DFT results

According to GW (G0W0 from r2SCAN), ordered Sb$_{2}$Se$_{1.5}$S$_{1.5}$ (space group Pmc2$_{1}$) (start: r²SCAN) has a calculated bandgap of 1.53 eV. When Sb2Se1.5S1.5 (alloy, Pnma) is measured, the band gap is 1.33 eV (nanostructure, optical absorption). According to HSE, Be2SnGeP4 (space group I-4) has a calculated lowest direct bandgap of 1.85 eV and a calculated energy gap including spin-orbit interaction of 1.59 eV.